r²SCAN predicts that monoclinic NaLaMgWO6 in C2/m has a B_0 of 137 GPa.
r²SCAN+U gives ZnCrVO4 in Imma (remark: In frozen waves, with the same functional and other k-points, the mode nearest to the one at 1098i cm⁻¹ lies at 881i, so that frequency is doubtful) a B_0 of 194 GPa.
r²SCAN+rVV10 gives cubic BaGe2S5 in Fd-3m a B_0 of 34 GPa.
r²SCAN+U predicts that tetragonal Sr2MnTeO6 in I4/m has a B_0 of 135 GPa.
r²SCAN predicts that Sr2Nb2O7 in Cmcm has a B_0 of 124 GPa.
r²SCAN+U predicts that perovskite GdNiO3 in Pnma (remark: In frozen waves, with the same functional and other k-points, the mode nearest to the one at 321i cm⁻¹ lies at 257i, so that frequency is doubtful) has a B_0 of 178 GPa.
r²SCAN+U predicts that trigonal In2WO4 in P-3m1 has a B_0 of 26 GPa.
r²SCAN predicts that hexagonal SrYSi4N7 in P6_3mc has a B_0 of 185 GPa.
r²SCAN gives orthorhombic BaTa6O16 in Amm2 a B_0 of 206 GPa.
r²SCAN gives SmCo2In in Pmma a B_0 of 89 GPa.
r²SCAN predicts that orthorhombic FeN2 in Pnnm has a B_0 of 212 GPa. In the lab, it shows a bulk modulus of 344 GPa (powder X-ray diffraction in a diamond anvil cell).
r²SCAN+U gives tetragonal Fe2AlO4 in I-4m2 (remark: In frozen waves, with the same functional and other k-points, the mode nearest to the one at 555i cm⁻¹ lies at 453i, so that frequency is doubtful; In frozen waves, with the same functional and other k-points, the mode nearest to the one at 71 cm⁻¹ lies at 145, so that frequency is doubtful; In frozen waves, with the same functional and other k-points, the mode nearest to the one at 170 cm⁻¹ lies at 151, so that frequency is doubtful; In frozen waves, with the same functional and other k-points, the mode nearest to the one at 544 cm⁻¹ lies at 515, so that frequency is doubtful) a B_0 of 208 GPa.
r²SCAN+U predicts that tetragonal Nb2VO6 in P4_2/mnm has a B_0 of 197 GPa.
r²SCAN gives monoclinic Ag2SeF6 in C2/m a B_0 of 29 GPa.
r²SCAN predicts that cubic PdHfF6 in Fm-3m has a B_0 of 83 GPa.
r²SCAN predicts that CuAlOSe in P4/nmm has a B_0 of 106 GPa.
r²SCAN gives tetragonal SrSnO3 in I4/mcm a B_0 of 161 GPa.
r²SCAN gives double perovskite Ba2TmNbO6 a B_0 of 155 GPa.
r²SCAN predicts that orthorhombic Bi3RuO7 in C222_1 has a B_0 of 125 GPa.
r²SCAN predicts that cubic TiTa3N4 in Pm-3m has a B_0 of 339 GPa.
r²SCAN gives tetragonal Ba3SnO5 in I4/mcm a B_0 of 67 GPa.
r²SCAN gives hexagonal DyCo6Ge6 in P6/mmm a B_0 of 144 GPa.
r²SCAN gives tetragonal Ba4HfTi3O12 in I4mm a B_0 of 151 GPa.
r²SCAN+rVV10 gives monoclinic NaOH in P2_1/m a B_0 of 31 GPa.